O4SrTe (001) (space group C2/c) (6.2 Å film) was studied in HSE03, where its calculated bandgap equals 2.58 eV. SeTi (11-20) (space group P-6m2) (6.7 Å film) was studied in DFT (PBEsol), where its conduction band minimum below the vacuum level equals 3.85 eV. The (100) surface of RhAu8 (space group I4/mmm) (8.6 Å film) was studied in DFT (PBEsol) (remark: doubtful), where its E_vac − E_F equals 5.12 eV. A neutral interstitial Li atom in As2Ga3InP2 (space group Amm2) (32-atom cell, from the pure elements) was studied in DFT (r2SCAN), where its energy of formation equals 0.42 eV. The (100) surface of GdOCl (space group P4/nmm) (7.8 Å film) was studied in HSE03, where its E_vac − E_VBM equals 6.67 eV. As substituting for Se in BeZn3Se4 (space group P-43m) (1 in 16) was studied in DFT (r2SCAN), where its unit-cell parameter a equals 5.538 Å, its average of the 4 shortest interatomic distances from the doping site equals 2.348 Å and its lattice volume change on a per-atom basis equals -0.122 %. A neutral interstitial N atom in CoMg (space group Fd-3m) (24-atom cell) was studied in EV93 (remark: doubtful), where its total spin magnetic moment of the cell equals 16.99 μB. Within r2SCAN+D3(BJ), a Sn-on-Ga substitution (site 2 of 3) in Ag3AlGa2Se6 (space group I-4) (1 in 4) (remark: doubtful: the moment doesn't fit the electron count, so bands are partly filled on this k-mesh) is found to have a total spin magnetic moment of the cell of 0.750 μB and a largest local spin magnetic moment μ_spin of 0.116 μB. A neutral Si monovacancy in HfSi2Ta2 (space group P4/mbm) (40-atom cell) was studied in hybrid DFT (HSE06), where its mean density of states in a window of roughly ±0.4 eV centred on E_F equals 0.238 states/eV per atom. Zn3CdSe4 (space group Amm2) was studied in B1WC, where its calculated bandgap equals 1.97 eV. As measured, Zn3CdSe4 (alloy, F-43m) has a band gap of 2.46 eV (film, 15 K, photoluminescence). A film, in (010) orientation, of Hf2In3Zr (about 13 Å thick ({110} on the underlying tetragonal axes), with Ga for the outermost In) was studied in HSEsol+SOC, where its calculated bandgap equals 0.00 eV. A neutral Ag-on-Cu antisite in Sr2AgCuAs2 (space group P-6m2) (24-atom cell) was studied in r2SCAN+D4, where its calculated maximum bandgap in the neighbourhood of the Fermi energy equals 0.269 eV and its calculated energy gap between occupied and unoccupied states equals 0.269 eV. A Sn-on-Co substitution in fluorite-type CoSi2 (1 in 8) was studied in DFT (r2SCAN), where its unit-cell parameter a equals 5.434 Å, its average of the 8 shortest interatomic distances from the doping site equals 2.631 Å and its lattice volume change on a per-atom basis equals 6.857 %. A vanadium-on-Fe substitution in Fe2MnSi (space group Fm-3m) (1 in 16) was studied in DFT (r2SCAN) (remark: doubtful), where its total spin magnetic moment of the cell equals 21 μB and its largest local spin magnetic moment μ_spin equals 2.849 μB. Pt2S6SeTeTi2 (space group P1) was studied in r2SCAN+D3(BJ)-ATM, where its formation energy per atom equals -0.95 eV per atom. Within MACE-MPA-0 (machine-learned potential), H3Na2Rb (space group Immm) is found to have a volume of 18.5 Å3/atom. Co2Fe3Rh (110) (space group P4/mmm) (6.0 Å film) was studied in hybrid DFT (HSE06), where its E_vac − E_F equals 4.60 eV. TeTi (100) (space group Pnma) (10.1 Å film) was studied in DFT (PBEsol), where its γ_surf equals 1.58 J m-2. A nanosheet of Br4InOTa (space group C2) (2 layers) was studied in HSEsol+SOC, where its E_vac − E_VBM equals 6.57 eV. A neutral In monovacancy (next to 1 P and 3 Sb) in Al2In2PSb3 (space group Pm) (32-atom cell) was studied in hybrid DFT (HSE06), where its calculated energy gap between occupied and unoccupied states equals 0.000 eV. Within DFT (PBEsol), AuIn8 (space group I4/mmm) is found to have a formation energy per atom of -0.01 eV per atom. Within DFT (r2SCAN), Ga3Ge2IrScY2 (space group Amm2) is found to have a mean density of states in a window of roughly ±0.4 eV centred on E_F of 0.282 states/eV per atom, a Voigt–Reuss–Hill shear modulus of 67.71 GPa, an aggregate Young's modulus Y (VRH) of 166.7 GPa, a Poisson's ratio (Hill) of 0.231, a longitudinal sound velocity v_l (polycrystalline) of 5.071 km s⁻¹ and a polycrystalline transverse sound velocity of 2.999 km s⁻¹. Within vdW-DF-cx, the (11-20) surface of La2IrAg (space group R-3m) (8.4 Å film) is found to have an E_vac − E_F of 2.94 eV. Within DFT (PBEsol), AuBi2Te (space group R-3m) (remark: doubtful: it relaxed to a cell whose proportions differ from the given one's by over 8%) is found to have a lowest optical phonon frequency at Γ (imaginary shown as negative) of 65.63 cm-1. Within HSE03+SOC, a film, in (110) orientation, of LaMg8 (about 14 Å thick ({100} on the underlying cubic axes)) is found to have a calculated bandgap of 0.00 eV. A P-on-Se substitution (next to 4 Rh) in MnRh5Se8 (space group I-4m2) (1 in 16) was studied in DFT (PBEsol), where its unit-cell parameter a equals 7.259 Å, its cell length c equals 10.12 Å, its average of the 4 shortest interatomic distances from the doping site equals 2.275 Å and its lattice volume change on a per-atom basis equals -0.791 %. Within HSEsol, the (001) surface of Ni8Ga2Sb (space group C2/m) (16.4 Å film) (remark: doubtful: it includes the strain energy of another functional's geometry) is found to have a γ_surf of 2.19 J m-2. A film, in (0001) orientation, of TiZn3 (about 8 Å thick, with Ag for the outermost Zn) was studied in hybrid DFT (HSE06), where its calculated bandgap equals 0.00 eV. Within PET-OMat-S (machine-learned potential), Ge2SiTi3Zr3 (space group P-62m) (remark: without LO-TO splitting) is found to have a highest optical phonon frequency at Γ of 429 cm-1. Within r2SCAN+rVV10, a Se-on-Te substitution (site 4 of 5) in Ge2Sc2Te5 (space group R3m) (1 in 20) is found to have a unit-cell parameter a of 4.073 Å, a cell length c of 54.17 Å, an average of the 3 shortest interatomic distances from the doping site of 2.618 Å and a lattice volume change on a per-atom basis of -0.647 %. Within hybrid DFT (HSE06), the (11-20) surface of BaSrPtZn (space group R3m) (6.7 Å film) is found to have an E_vac − E_F of 2.69 eV. BaLa4O9Sr2 (space group R3) was studied in hybrid DFT (HSE06), where its formation energy per atom equals -3.19 eV per atom.